Formula, Symmetry, System, observed, Functional, Remark, Result
Sr2SnSbP, Cm, -, -, SOGGA11-X, -, theoretical VBM–CBM gap 1.9 eV
tetragonal Li3MgAl4, P-4m2, "Ag on the Li site (14-fold site), 1/12 substitution", -, GGA-PBEsol, -, electronic density of states near the Fermi level (within about 0.4 eV) 0.334 states/eV per atom
tetragonal AuCu, I4_1/amd, "(101) facet, 10.3 Å slab", -, HSEsol+SOC, -, theoretical VBM–CBM gap 0.0 eV
cubic PdIn2, Fm-3m, "(111) facet, 18.3 Å slab", -, GGA-PBEsol, doubtful, electronic density of states near the Fermi level (within about 0.2 eV) 0.413 states/eV per atom
trigonal RuCoAg2, P-3m1, "Mg on the Ag site (next to 9 Ag and 3 Ru), x_Mg = 25%", -, PBEsol+SOC, -, electronic density of states near the Fermi level (within about 0.4 eV) 0.986 states/eV per atom; net spin magnetization integrated over the cell 4.014 μB; highest spin moment of any atom 1.786 μB; maximum absolute site-resolved orbital moment m_orb 0.110 μB
trigonal CrMoCN, P-3m1, "neutral Mo vacancy (next to 6 C), periodic cell with 32 atoms", -, mBEEF, -, electronic density of states near the Fermi level (within about 0.4 eV) 0.303 states/eV per atom
monoclinic zirconium trisulfide, P2_1/m, -, "optical gap 2.08 eV (ZrSe3 type, single crystal, indirect exciton gap, E perpendicular to b, optical absorption)", HSE06, -, theoretical largest E_g near the Fermi energy 1.979 eV; theoretical energy gap between occupied and unoccupied states 1.979 eV
monoclinic Ni7Sn8, P2/m, "neutral Ni-on-Sn antisite (next to 7 Ni), periodic cell with 30 atoms", -, HSE06, -, electronic density of states near the Fermi level (within about 0.4 eV) 0.359 states/eV per atom
orthorhombic YbCeSe3, Cmcm, -, volume 25.98 Å³/atom (diffraction), GGA-PBEsol, -, atomic volume 25 Å³/atom
HfZrCuSi4, -, "film, in (001) orientation,, film thickness ~7 Å, plane indexed on the ordered lattice, Zn replacing the outermost Cu atoms", -, r²SCAN, -, electronic density of states near the Fermi level (within about 0.2 eV) 0.397 states/eV per atom
Hf6AgSb2, -, "(10-10) film, about 13 Å thick (on the ordered crystal's own axes), with Zr for the outermost Hf", -, HSEsol, -, work function φ 4.0 eV
tetragonal SrCaSi, P4/nmm, -, -, r²SCAN, -, bulk modulus B 35 GPa